First-principles data

At the DFT-PBEsol level, MnFeNi (I4mm) (remark: doubtful) shows a volume per atom of 10.4 A^3/atom. According to DFT-PBE, rhombohedral FeBiO3 (+1.5% equibiaxial strain in (0001)) has a volume per atom of 13.0 A^3/atom. Experimentally, unstrained FeBiO3 (R3c) has a volume of 12.36 Å³/atom (296 K, diffraction). According to PBE+D3(BJ), MoWSe6 (Pmma, orthorhombic) (0.5 GPa) has a volume per atom of 31.5 A^3/atom. According to DFT-PBE, PtSn2Cs2S4 (Fmmm, orthorhombic) has a volume per atom of 35.5 A^3/atom.